Simulation summary

According to r2SCAN, β-WB has a cell volume per atom of 10.4 Å3/atom. Experiment gives WB (I41/amd) a volume of 10.27 Å³/atom (diffraction).